Computed values

Formula & Space group & Functional & Result & experiment \\
\hline
C₆H₇N₂NaO₆ & P-1, No. 2 & r²SCAN+rVV10 & C24 -4.0 GPa; C25 -0.8 GPa; C26 4.5 GPa; C34 -9.4 GPa; C35 -2.5 GPa; C36 2.2 GPa & - \\
BiCu₃Ni₄O₁₂ & Im-3, No. 204 & r²SCAN+U & site-resolved magnetic moment (Ni) 1.17 Bohr magnetons; site-resolved magnetic moment (O) -0.07 Bohr magnetons & - \\
AcFeO₆Pt & P312, No. 149 & HSE06 & calculated energy gap 1.68 eV & - \\
Cu₉GdMg₂ & P6₃/mmc, No. 194 & r2SCAN & magnetization M 0.00 μB per atom & saturation moment per atom = 0.5833 μB (single crystal, in a saturating field, magnetisation isotherm) \\
C₅MgSc₈ & C2/m, No. 12 & r2SCAN & mean Bader charge on scandium atoms 1.60 e; mean Bader charge on magnesium atoms -1.43 e; mean Bader charge on carbon atoms -2.27 e & - \\
ordered W₀.₅Mo₀.₅Cr & P4/mmm, No. 123 & r2SCAN & saturation magnetization 0.058 T; degree of spin polarisation at the Fermi energy -18 % & - \\
HgI₄Zr₂ & C2/m, No. 12 & r²SCAN+rVV10 & enthalpy of formation -0.83 eV per atom & - \\
CoKO₈Tc₂ & P-3, No. 147 & r²SCAN+U & Co quadrupolar coupling constant C_Q (absolute value) 87.8 MHz; maximum cobalt nuclear quadrupole resonance (NQR) frequency 18.8 MHz; principal component of the electric field gradient at the technetium site 4.01 ×10²¹ V/m²; quadrupole asymmetry parameter for technetium 0.00; Tc quadrupolar coupling constant C_Q (absolute value) 12.5 MHz; maximum technetium nuclear quadrupole resonance (NQR) frequency 2.09 MHz & - \\
BiZnCl5 & C2/c & r²SCAN+rVV10 & enthalpy of formation -1.25 eV per atom & - \\
Au₅Ca₂Pd₅ & Pmmm, No. 47 & r2SCAN & interband imaginary permittivity ε″ at 0.5 eV 35; interband imaginary permittivity ε″ at 0.75 eV 23; interband imaginary permittivity ε″ at 1 eV 23; interband imaginary permittivity ε″ at 1.25 eV 25; interband imaginary permittivity ε″ at 1.5 eV 28; interband imaginary permittivity ε″ at 2 eV 19 & - \\
La₂Pt₄ScSn₃ & P-4m2, No. 115 & r2SCAN & wavelength of the dip in reflectivity 430 nm; reflectance at the dip 37 % & - \\
CoNiSi₂Y & I-4m2, No. 119 & r2SCAN & unscreened Drude ħω_p 5.04 eV; lowest of the three principal unscreened plasma energies 4.47 eV; first (lowest) plasmon energy 17.06 eV; localised surface plasmon Q factor (−ε_1/ε_2) for 633 nm light 0.18; opaque-surface solar absorptance α_sol 46 %; luminous transmittance of a 10 nm thick film 42 % & - \\
S₃Sc₂Y & P-3m1, No. 164 & r2SCAN & calculated energy gap 0.00 eV & - \\
IrNbTa₂ & P4₂/mmc, No. 131 & r2SCAN & mean Bader charge on tantalum atoms 0.75 e; mean Bader charge on niobium atoms 0.81 e; mean Bader charge on iridium atoms -2.31 e & - \\
AsC₂SbV₄ & P-6m2, No. 187 & r2SCAN & mean Bader charge on vanadium atoms 1.30 e; mean Bader charge on carbon atoms -1.81 e; mean Bader charge on antimony atoms -0.65 e; mean Bader charge on arsenic atoms -0.95 e & - \\
CsCl-type CoSi & Pm-3m & r2SCAN & site-resolved magnetic moment (Co) 0.97 Bohr magnetons & - \\